Calculated properties

[DFT-r2SCAN] cubic TiS2 (space group Fd-3m), -0.8% uniaxial strain along [001]: atomic volume = 19.6 Å³/atom; vs experimental value: unstrained TiS2 (C2/m): volume = 39.12 Å³/atom (diffraction)
[PET-OMat-S (machine-learned potential)] HfMo3V2N6 (space group P3m1): atomic volume = 9.9 Å³/atom
[optB86b-vdW+U] Mn2GeCl6 (space group C2/m), FM configuration: atomic volume = 23.9 Å³/atom
[DFT-PBEsol] Y3CoTe (space group P21/m): atomic volume = 24.8 Å³/atom